At the r2SCAN level, CsAg2ZrF8 (P-1) shows a volume per atom of 16.9 Å^3/atom. According to r2SCAN+rVV10, Cs₂BeSiO₄ (Cmc2₁, orthorhombic) has a volume per atom of 16.4 Å^3/atom. At the r2SCAN+U level, LiMn₃O₂(BO₃) (Ama2, orthorhombic) shows a volume per atom of 12.1 Å^3/atom. According to r2SCAN, Cs3CoS3 (C2/m) has a volume per atom of 34.8 Å^3/atom. According to r2SCAN, LiCoPdF₆ (P4₂nm, tetragonal) has a volume per atom of 11.6 Å^3/atom. At the r2SCAN+rVV10 level, SrCdSb2 (P21/m) shows a volume per atom of 29.6 Å^3/atom. According to PBEsol, YCoNi2 (R-3m) has a volume per atom of 13.8 Å^3/atom. At the r2SCAN level, LaB₂N₃ (P6/mmm, hexagonal) shows a volume per atom of 11.4 Å^3/atom. At the PBE level, double perovskite Ba₂InTaO₆ shows a volume per atom of 14.7 Å^3/atom. Experiment gives AgIO3 (Pca21) a volume of 15.94 Å³/atom (diffraction). According to r2SCAN, AgIO3 (Pnma) has a volume per atom of 15.9 Å^3/atom. At the r2SCAN+rVV10 level, RbMn2HTe2 (P4/mmm) shows a volume per atom of 24.3 Å^3/atom. According to r2SCAN+rVV10, Hg₃AsSeBr (P3, trigonal) has a volume per atom of 29.4 Å^3/atom.